First-principles data

Q: What does SevenNet-0 (machine-learned potential) give for C40 TaGe2 (at 10 GPa)?
A: The volume per atom is 15.5 Å³/atom.
Experimentally, TaGe2 (P6222) at ambient pressure has a volume of 15.79 Å³/atom (diffraction).

Task: estimate the r²SCAN result for monoclinic Ti4RuIrSi4 [C2/m].
Answer: ρ_calc 6.746 g/cm^3, mean NN distance 2.457 Å, lattice constant a 6.341 Å, b-axis length 7.649 Å, lattice parameter c 6.344 Å and conventional unit-cell parameter β 107.2 deg

Q: What does HSE06 give for cubic MgTiRuIr [F-43m] ((111) in-plane biaxial strain of -2%)?
A: The electronic DOS in a window of about ±0.2 eV centered on the Fermi energy is 0.475 states/eV per atom, the mean Fermi speed is 6.162 10⁵ m/s, the strain energy Es is 12.85 meV atom⁻¹ and the average of the two in-plane principal stresses (tension taken as positive) is -7.299 GPa.

Q: What does HSE06+D3(BJ) give for Cd2Cl3Br [Pmm2]?
A: The wavenumber of the lowest-lying optical phonon at the Brillouin zone centre (negative if imaginary) is 39.49 cm⁻¹.

Task: estimate the HSE06 result for monoclinic Co2SbAsO2 [P21].
Answer: mean distance between the oxygen site and the 4 closest atoms 2.071 Å

Q: What does PBEsol give for orthorhombic WNiB [Cmcm]?
A: The intrinsic resistivity at 300 K is 15.3 micro-ohm cm.

Task: estimate the LDA result for In2PdNi [P4/mmm] (+6.75% shear strain between [001] and [100]) (remark: without LO-TO splitting).
Answer: highest-frequency Γ mode without LO–TO splitting 221 cm⁻¹

Q: What does r²SCAN give for Ni8B3C [P422]?
A: The formation energy per atom is -0.09 eV/atom.

Task: estimate the mBEEF result for BaCu2S2 [P-3m1].
Answer: formation energy per atom -0.98 eV/atom

Q: What does HSEsol give for cubic Ir2Si [Fm-3m]?
A: The electronic DOS in a window of about ±0.2 eV centered on the Fermi energy is 0.595 states/eV per atom, the mean Fermi speed is 8.295 10⁵ m/s, the G_VRH is 53.15 GPa, the Young's modulus (Voigt–Reuss–Hill average) is 150.5 GPa, the Poisson's ratio (Voigt–Reuss–Hill average) is 0.415 and the isotropic aggregate VP is 4.802 km/s.

Task: estimate the PBEsol result for cubic TaNiCo4 [F-43m].
Answer: calculated bandgap energy 0.00 eV

Task: estimate the PBEsol result for monoclinic Ba6Bi2SbBr3 [C2/m] (remark: doubtful).
Answer: mean high-frequency relative permittivity 7.852 and n∞ (orientational average) 2.802

Q: What does AFQMC give for Sn2TeSe4S2 [C2]?
A: The cohesive energy per atom is 3.088 eV/atom.

Q: What does PBEsol give for monoclinic SbTeS [C2/m]?
A: The directional harmonic mean hole mass ⟨1/mh*⟩⁻¹ is 0.236 m₀.

Q: What does PBEsol give for monoclinic Al2ZnSnN4 [Pm] (remark: without LO-TO splitting)?
A: The highest-frequency Γ mode without LO–TO splitting is 722 cm⁻¹.

Task: estimate the PBEsol result for tetragonal Sr2AuAl7 [P-4m2].
Answer: intrinsic resistivity at 300 K 19.1 micro-ohm cm

Q: What does WC give for Ba2MgSbO6 [Fm-3m] (remark: doubtful: it includes the strain energy of another functional's geometry)?
A: The formation energy per atom is -2.32 eV/atom.

Q: What does PBEsol give for tetragonal Ru2Ga3 [I4/mmm] (remark: without LO-TO splitting)?
A: The highest-frequency Γ mode without LO–TO splitting is 239 cm⁻¹.

Task: estimate the SOGGA result for Al5As3O3 [Pmm2].
Answer: volume per atom 19.1 Å³/atom

Q: What does r²SCAN give for orthorhombic TiRuPdPt [Pmmm]?
A: The ρ_calc is 12.90 g/cm^3, the mean NN distance is 2.698 Å, the lattice constant a is 3.797 Å, the b-axis length is 3.834 Å, the lattice parameter c is 3.982 Å and the mean distance between the palladium site and the 12 closest atoms is 2.738 Å.

Q: What does LDA give for Bi4SSeTe4 [Cm] (remark: doubtful: it includes the strain energy of another functional's geometry)?
A: The formation energy per atom is -0.23 eV/atom.

Task: estimate the PBEsol result for NbRh3 [Pm-3m] (-1.5% biaxial strain in the (110) plane).
Answer: wavenumber of the lowest-lying optical phonon at the Brillouin zone centre (negative if imaginary) 150.6 cm⁻¹

Task: estimate the LDA result for rhombohedral CsTlI2 [R3m] (remark: doubtful).
Answer: directional harmonic mean hole mass ⟨1/mh*⟩⁻¹ 1.183 m₀

Q: What does CHGNet 0.3.0 (machine-learned potential) give for orthorhombic KLiCu2Br4 [I222] (-1% uniaxial strain parallel to [010])?
A: The volume per atom is 28.1 Å³/atom.

Q: What does r²SCAN give for cubic Sn4BN3 [Pm-3m]?
A: The formation energy per atom is 0.57 eV/atom.

Task: estimate the HISS result for tetragonal ZrScRu2Co4C2 [I4/mmm].
Answer: magnetization M 0.41 μB/atom

Task: estimate the HSE06 result for rhombohedral TaW6 [R-3m].
Answer: electronic DOS in a window of about ±0.2 eV centered on the Fermi energy 0.262 states/eV per atom, G_VRH 156.6 GPa, Young's modulus (Voigt–Reuss–Hill average) 402.5 GPa, elastic stiffness coefficient c11 511.8 GPa, elastic stiffness coefficient c12 208.5 GPa and elastic stiffness coefficient c13 217.2 GPa

Q: What does HSE06 give for monoclinic Ba2HgS2Br2 [C2/m]?
A: The highest zone-center phonon frequency of the computed cell is 371.3 cm⁻¹.

Task: estimate the PBEsol result for tetragonal WAuNi2 [I-4m2].
Answer: bulk modulus B0 257 GPa

Q: What does PBEsol give for rhombohedral RbLi2SbBr6 [R-3] ((0001) in-plane biaxial strain of -1.6%)?
A: The volume per atom is 32.7 Å³/atom.

Q: What does r²SCAN give for tetragonal MnRh2Al3 [P4/mmm] ((001) in-plane biaxial strain of +1.5%) (remark: without LO-TO splitting)?
A: The highest-frequency Γ mode without LO–TO splitting is 396 cm⁻¹.

Task: estimate the HSE03 result for BaCu2As2 [P4/nmm] (+3.6% shear strain between [001] and [100]).
Answer: calculated bandgap energy 0.00 eV